How well do first-principles methods describe Th(C2O4)2·2H2O (C2/c)?

### Volume
| source | value | notes |
|---|---|---|
| r²SCAN+rVV10 | 10.87 Å³/atom | calculated |
| measured | 11.32 Å³/atom | 296 K, diffraction |